Task: estimate the GW (G₀W₀@HSE06) result for Be2Sn2P3As [C2, no. 5].
Answer: calculated bandgap energy 1.71 eV

Q: What does hybrid DFT (HSE06) give for ZrNbSe4 [P2/m] (+3% uniaxial strain along [001])?
A: The calculated bandgap energy is 0.00 eV.

Q: What does hybrid DFT (HSE06) give for NaFeAlH6 [P312] (-0.75% biaxial strain in the (0001) plane)?
A: The calculated bandgap energy is 3.55 eV.

Q: What does hybrid DFT (HSE06) give for Mo6IrRh [Pm-3]?
A: The calculated bandgap energy is 0.00 eV.

Task: estimate the MS-PBEl result for Ru3Pd3Al5Sn [Cmm2, no. 35].
Answer: calculated bandgap energy 0.00 eV

Task: estimate the LDA+SOC result for Ni2GeO4 [Fd-3m, no. 227] (-1.5% uniaxial strain parallel to [110]).
Answer: calculated bandgap energy 0.28 eV

Q: What does rVV10 give for Pb2SnSTeSe [Cm, no. 8] (remark: doubtful: the gap is so narrow that the bands may be crossed or inverted)?
A: The calculated bandgap energy is 0.12 eV.

Experiment gives SiO2 (quartz, P3121) a band gap of 9.0 eV (approximate).
Q: What does hybrid DFT (HSE06) give for SiO2 [P6_322, no. 182]?
A: The calculated bandgap energy is 7.30 eV.

Q: What does hybrid DFT (HSE06) give for Ag2MnTeO6 [R3]?
A: The calculated bandgap energy is 2.45 eV.

Task: estimate the r2SCAN0 result for K2BaIrO4 [I-4m2].
Answer: calculated bandgap energy 3.57 eV

When WSe2 (P-6m2) is measured, the optical gap is 1.74 eV (film, 1 layer, 12 K, micro-photoluminescence).
Task: estimate the GW (G₀W₀@PBEsol) result for WSe2 [P-6m2, no. 187] (under 8 GPa).
Answer: calculated bandgap energy 1.33 eV

Task: estimate the rVV10 result for C6H2B2Cl2O4 [P-1, no. 2] (under 1 GPa).
Answer: calculated bandgap energy 3.17 eV

Task: estimate the MS1 result for Mg6AgGa2 [P-62m, no. 189] (fixed Mg6CuGa2 cell).
Answer: calculated bandgap energy 0.00 eV

Q: What does MS-PBEl give for Ni3N2 [R-3c] (on the lattice of Cr3N2)?
A: The calculated bandgap energy is 0.00 eV.

Task: estimate the DFT (LDA) result for CdZnS2 [P4/mmm] (on the lattice of CdZnSe2).
Answer: calculated bandgap energy 0.00 eV

Task: estimate the DFT (r2SCAN) result for InPbSb [P6_3mc, no. 186] (ε_biax = +3% in the (0001) plane).
Answer: calculated bandgap energy 0.00 eV

Task: estimate the MGGAC result for C2INO [P-1, no. 2].
Answer: calculated bandgap energy 2.46 eV

As measured, Nb2O5 (phase not stated) has a band gap of 3.4 eV (approximate).
Q: What does r2SCAN+rVV10 give for Nb2O5 [Pmma, no. 51]?
A: The calculated bandgap energy is 1.73 eV.

Q: What does hybrid DFT (HSE06) give for Mg2BeCd3Te6 [P3m1, no. 156]?
A: The calculated bandgap energy is 1.97 eV.

Task: estimate the r2SCAN+D3(BJ) result for Mg3Bi2S2Cl8 [C2/m, no. 12].
Answer: calculated bandgap energy 2.26 eV

Q: What does GW (G₀W₀@PBEsol) give for K2CdH4 [I4/mmm, no. 139]?
A: The calculated bandgap energy is 2.36 eV.

Q: What does DFT (r2SCAN) give for CoAg2Cu2Al5 [Cm]?
A: The calculated bandgap energy is 0.00 eV.

Task: estimate the DFT (PBEsol) result for KAgHgS2 [P-1, no. 2].
Answer: calculated bandgap energy 0.34 eV

Task: estimate the DFT (r2SCAN) result for BaCaZnS3 [Cmcm, no. 63].
Answer: calculated bandgap energy 2.57 eV